DFT results

## rock-salt barium telluride (space group Fm-3m), +2.4% uniaxial deformation along [001]
GW (G0W0 from PBE) results
calculated smallest direct gap: 3.050 eV

## double perovskite Ba2ScTaO6
DFT-HSE06 results
calculated smallest direct gap: 4.675 eV
observed: band gap = 4.66 eV (powder, diffuse reflectance)

## Rb2CsScF6 (rubidium cesium scandium fluoride) (space group I4/m)
DFT-PBEsol results
calculated smallest direct gap: 6.333 eV

## calcite-type indium orthoborate, (10-10) biaxial strain, ε = -4.5%
DFT-PBEsol results
calculated smallest direct gap: 3.534 eV

## galena (PbS) (space group Fm-3m), +3% uniaxial strain along [110]
DFT-PBEsol results
calculated smallest direct gap: 0.372 eV
observed: unstrained PbS (rocksalt, Fm-3m): smallest direct gap = 0.41 eV (300 K)

## 3R-MoS2 (space group R3m), +1.5% shear strain between [0001] and [11-20]
HSE06@PBE results
calculated smallest direct gap: 2.271 eV

## InSbSe2Te (space group R3m), lattice parameters set to BiSbSe2Te values
HSEsol results
calculated smallest direct gap: 1.274 eV

## ordered Ga0.25Al0.75N (space group P-43m)
SCAN results
calculated smallest direct gap: 4.019 eV
observed: Ga0.25Al0.75N (alloy, wurtzite, P63mc): band gap = 5.25 eV (film, 300 K, deep-UV photoluminescence)

## calcium hydride chloride (space group P4/nmm), lattice parameters set to SrHCl values
HSE06@PBE results
calculated smallest direct gap: 5.153 eV

## tantala (space group Pmmn)
DFT-PBE results
calculated smallest direct gap: 2.813 eV
observed: Ta2O5 (Amm2): band gap = 4.0 eV (powder, diffuse reflectance)

## zinc-blende tin carbide
HSE06@PBE results
calculated smallest direct gap: 1.549 eV

## sodium yttrium sulfide (space group R-3m)
HSE06@PBE results
calculated smallest direct gap: 4.235 eV

## InAlO3 (indium aluminum oxide) (space group R3m)
GW (G0W0 from PBEsol) results
calculated smallest direct gap: 4.194 eV

## 4H-silicon carbide (space group P63mc), (0001) biaxial strain, ε = -1.2%
WC results
calculated smallest direct gap: 3.220 eV
observed: unstrained SiC (3C, F-43m): smallest direct gap = 5.8 eV (X5v-X1c critical point transition, assigned with band calculation, reflectivity)

## iridium(III) selenide (space group Pbcn)
PBE0@PBE results
calculated smallest direct gap: 1.490 eV

## indium monoselenide, sheet
PBE+SOC results
calculated smallest direct gap: 1.446 eV